When CoIrSn4 [P4/mmm] is calculated with r2SCAN meta-GGA, the shortest Co–Sn distance is 2.67 angstrom and the shortest Ir–Sn distance is 2.75 angstrom.

We ran r2SCAN meta-GGA on LaAu2Sn3 [C2/m] and found that its calculated band gap with SOC is 0.00 eV.

We ran r2SCAN meta-GGA on OsCeSi [P4/nmm] and found that its Ce 5d PDOS at E$_F$ (states/eV/Ce atom) is 0.73, its Ce 4f PDOS at E$_F$ (states/eV/Ce atom) is 1.26, its Os 5d PDOS at E$_F$ (states/eV/Os atom) is 0.40 and its Si 3p PDOS at E$_F$ (states/eV/Si atom) is 0.22.

When In$_4$YSrO$_8$ [R3m] is calculated with r2SCAN meta-GGA, the unscreened plasma frequency is 2.36 eV, the r.m.s. Fermi speed is 5.38 ×10⁵ m/s, the ρλ is 48.9 ×10⁻¹⁶ Ω m², the plasma frequency along the direction where it is lowest is 2.15 eV, the largest principal plasma frequency is 2.72 eV and the resistivity–mean free path product along the best axis is 38.0 ×10⁻¹⁶ Ω m².

When PaY$_2$Tl$_2$S$_6$ [C2/m] is calculated with r2SCAN+rVV10, the shortest Pa–S distance is 2.73 angstrom, the shortest Y–S distance is 2.74 angstrom and the shortest Tl–S distance is 3.22 angstrom.

We ran r2SCAN meta-GGA on InPt$_6$Sc$_{12}$ [Im$\bar{3}$] and found that its principal EFG component V$_{zz}$ at the Sc site is 1.95 ×10²¹ V/m², its asymmetry parameter η of the Sc EFG tensor is 0.05, its unsigned quadrupole coupling constant (QCC) of Sc is 10.4 MHz, its highest Sc NQR frequency is 2.22 MHz and its principal EFG component V$_{zz}$ at the In site is 0.00 ×10²¹ V/m².

When CuIrLa$_2$C [P4/mmm] is calculated with r2SCAN meta-GGA, the shear modulus is 43.6 GPa, the Young modulus is 114 GPa, the ν is 0.31, the calculated density is 8.29 g cm⁻³, the bulk modulus (K) is 96.0 GPa and the universal anisotropy index (5G_V/G$_R$ + K$_V$/K$_R$ − 6) is 3.5.

When Ni$_4$Ti$_3$P$_4$ [Pm] is calculated with r2SCAN meta-GGA, the C44 is 111 GPa, the C55 is 90.3 GPa, the C66 is 112 GPa, the C15 is -6.8 GPa, the C25 is 1.6 GPa and the C35 is -15.7 GPa.

We ran r2SCAN meta-GGA on In$_2$AuPd$_6$ [C2/m] and found that its average interband contribution to Im(ε) in the 800–2500 nm range is 26.

When Zn$_2$Cu$_3$Ca [Cmcm] is calculated with r2SCAN meta-GGA, the bare Drude plasma energy is 5.07 eV, the minimum Drude plasma frequency over polarization directions is 3.74 eV, the lowest volume plasmon energy E$_p$ is 11.08 eV, the localized surface plasmon resonance quality factor −ε$_1$/ε$_2$ at 633 nm is 1.1, the absorptance averaged over the solar spectrum in the opaque limit is 26 % and the T$_{vis}$ of a 10 nm film is 31 %.

We ran r2SCAN meta-GGA on ScY$_3$CSb$_2$ [Immm] and found that its magnetisation μ$_{0M}$ is 0.094 T and its spin polarization P at the Fermi energy is 25 %.

When C16H8Cl2Cu2N4O2 [P-1] is calculated with r2SCAN+rVV10, the V/N is 10 Å3/atom. In the lab, C16H8Cl2Cu2N4O2 (P-1) shows a volume of 10.80 Å³/atom (291 K, diffraction).

When FeMnSi$_2$ [P4/mmm] is calculated with r2SCAN meta-GGA, the magnetisation μ$_{0M}$ is 0.18 T and the spin polarization P at the Fermi energy is -65 %.

We ran r2SCAN meta-GGA on Ta$_2$K$_2$O$_3$F$_6$ [Pnma] and found that its conduction-band density-of-states effective mass is 9.7 m_e, its effective density of states in the conduction band at room temperature is 7.6e+20 cm^-3, its energy of the next conduction band above the lowest one is 0.00 eV, its valence-band hole effective mass is 1.8 m_e, its effective hole mass for density of states calculations is 8.1 m_e and its effective density of states at the valence band edge at room temperature is 5.7e+20 cm^-3.

When Sn$_2$Pd$_7$Sr$_3$ [R$\bar{3}$m] is calculated with r2SCAN meta-GGA, the K$_0$ is 87 GPa.

When AgPtHf [P4/nmm] is calculated with r2SCAN meta-GGA, the bare Drude plasma energy is 4.42 eV, the minimum Drude plasma frequency over polarization directions is 3.64 eV, the lowest volume plasmon energy E$_p$ is 11.60 eV, the absorptance averaged over the solar spectrum in the opaque limit is 53 %, the T$_{vis}$ of a 10 nm film is 27 % and the width of the energy range where the principal components of Re ε differ in sign is 0.00 eV.